B2 CdCa in Pm-3m by DFT (PBEsol) -> density 4.721 g/cm³, mean distance to the nearest neighbour 3.266 Å, lattice constant a 3.771 Å, mean distance from the Cd site to its 10 nearest neighbours 3.367 Å; vs measured: a = 3.83 Å (bcc)
L12 hafnium trialuminide by r2SCAN meta-GGA -> density 6.442 g/cm³, mean distance to the nearest neighbour 2.870 Å, lattice constant a 4.059 Å, mean distance from the Al site to its 12 nearest neighbours 2.870 Å; vs measured: HfAl3 (I4/mmm): density = 6.31 g/cm³ (X-ray)
AlGaIn2Sb4 in P3m1 by DFT (PBE) -> density 5.079 g/cm³, mean distance to the nearest neighbour 2.757 Å, lattice constant a 4.531 Å, lattice constant c 14.96 Å, mean distance from the Sb site to its 4 nearest neighbours 2.786 Å
HgSiSb2 in P4/mmm by DFT (PBEsol) -> density 8.368 g/cm³, mean distance to the nearest neighbour 3.030 Å, lattice constant a 3.470 Å, lattice constant c 7.783 Å, mean distance from the Hg site to its 8 nearest neighbours 3.376 Å
fluorite-type tin(IV) oxide in Fm-3m by DFT (PBEsol) (remark: doubtful) -> density 7.592 g/cm³; vs measured: SnO2 (P42/mnm): density = 6.99 g/cm³
LuNbO4 (lutetium orthoniobate) in P21 by DFT (PBE) -> density 7.791 g/cm³, mean distance to the nearest neighbour 2.018 Å, lattice constant a 5.173 Å, lattice constant b 5.168 Å, lattice constant c 5.360 Å, β of the conventional cell 99.21 °
L12 PdCu3 in Pm-3m, -2% biaxial strain in the (001) plane by DFT (PBEsol) -> density 10.24 g/cm³, mean distance to the nearest neighbour 2.533 Å, shortest distance from Pd to its first shell of neighbours 2.533 Å, longest distance from Pd to its first shell of neighbours 2.594 Å, strain normal to the (001) plane 2.656 %
WBC in P-6m2 by DFT-LDA -> density 13.03 g/cm³, mean distance to the nearest neighbour 1.911 Å, lattice constant a 2.734 Å, lattice constant c 4.070 Å, mean distance from the W site to its 12 nearest neighbours 2.575 Å
Sb2GaAlN4 in P3m1 by DFT (PBEsol) -> density 5.750 g/cm³, mean distance to the nearest neighbour 2.021 Å, lattice constant a 3.206 Å, lattice constant c 25.70 Å, mean distance from the Sb site to its 4 nearest neighbours 2.329 Å
GaIn2LuO6 in R3 by DFT (PBE) -> density 7.525 g/cm³, mean distance to the nearest neighbour 2.079 Å, lattice constant a 5.464 Å
CdHgS2 in P4/mmm by DFT (PBEsol) -> density 7.795 g/cm³, mean distance to the nearest neighbour 2.718 Å, lattice constant a 3.843 Å, lattice constant c 5.439 Å, mean distance from the Cd site to its 6 nearest neighbours 2.718 Å
In5Al3P8 in R3m, R3m order with 12% unlike pairs by DFT (PBEsol) -> density 3.992 g/cm³, mean distance to the nearest neighbour 2.452 Å, lattice constant a 4.046 Å, lattice constant c 79.45 Å
A15 V3Pt in Pm-3n, +1% uniaxial strain along [001] by DFT (PBE) -> density 10.32 g/cm³, mean distance to the nearest neighbour 2.474 Å, shortest distance from V to its first shell of neighbours 2.391 Å, longest distance from V to its first shell of neighbours 2.967 Å, mean transverse strain -0.234 %
Hg3Ag3P2 in Pmmm by DFT (PBEsol) -> density 8.001 g/cm³, mean distance to the nearest neighbour 2.540 Å, lattice constant a 4.160 Å, lattice constant b 4.944 Å, lattice constant c 9.965 Å, mean distance from the Hg site to its first shell of neighbours 2.871 Å
WMoSe4 in P-6m2 by PBE+D3(BJ) -> density 8.352 g/cm³, mean distance to the nearest neighbour 2.530 Å, lattice constant a 3.276 Å, lattice constant c 12.74 Å, mean distance from the Mo site to its 6 nearest neighbours 2.526 Å
BaSnF6 (barium hexafluorostannate) in R-3 by DFT (PBE) -> density 3.279 g/cm³, mean distance to the nearest neighbour 2.081 Å, lattice constant a 6.364 Å, lattice constant c 16.03 Å, mean distance from the Ba site to its 6 nearest neighbours 2.618 Å
alpha-aluminium trifluoride by DFT (PBE) -> density 3.004 g/cm³, mean distance to the nearest neighbour 1.823 Å, lattice constant a 5.049 Å, lattice constant c 12.61 Å, mean distance from the Al site to its 6 nearest neighbours 1.823 Å; vs measured: density = 3.1 g/cm³ (trigonal), a = 4.92 Å (hexagonal)
In3PAsSb in P3m1 by DFT (PBE) -> density 5.152 g/cm³, mean distance to the nearest neighbour 2.665 Å, lattice constant a 4.426 Å, lattice constant c 10.87 Å, mean distance from the In site to its 4 nearest neighbours 2.715 Å
CoB (cobalt monoboride) in Pnma by DFT (PBEsol) -> density 7.702 g/cm³, mean distance to the nearest neighbour 1.952 Å, lattice constant a 5.078 Å, lattice constant b 3.051 Å, lattice constant c 3.882 Å, mean distance from the Co site to its 7 nearest neighbours 2.090 Å; vs measured: density = 7.25 g/cm³ (291 K), a = 5.25, b = 3.042, c = 3.956 Å (powder X-ray diffraction, on the paper's own axes)
ZnCdHgTe3 in P3m1 by DFT (PBE) -> density 6.169 g/cm³, mean distance to the nearest neighbour 2.776 Å, lattice constant a 4.582 Å, lattice constant c 11.27 Å, mean distance from the Hg site to its 4 nearest neighbours 2.853 Å
MoHfV2Se8 in Cmmm by DFT (PBE) -> density 6.153 g/cm³, mean distance to the nearest neighbour 2.494 Å, lattice constant a 8.705 Å, lattice constant b 8.810 Å, lattice constant c 7.094 Å, mean distance from the Se site to its 3 nearest neighbours 2.544 Å
GeBiSbSe4 in I-4m2 by DFT (PBE) -> density 6.224 g/cm³, mean distance to the nearest neighbour 2.864 Å, lattice constant a 5.807 Å, lattice constant c 11.38 Å, mean distance from the Se site to its first shell of neighbours 2.894 Å
InCuAgPt in Pmmm by DFT (PBE) -> density 12.03 g/cm³, mean distance to the nearest neighbour 2.807 Å, lattice constant a 3.957 Å, lattice constant b 3.982 Å, lattice constant c 4.215 Å, mean distance from the In site to its 12 nearest neighbours 2.866 Å
InYN2 in P3m1 by r2SCAN meta-GGA -> density 7.054 g/cm³, mean distance to the nearest neighbour 2.383 Å, lattice constant a 3.409 Å, lattice constant c 16.26 Å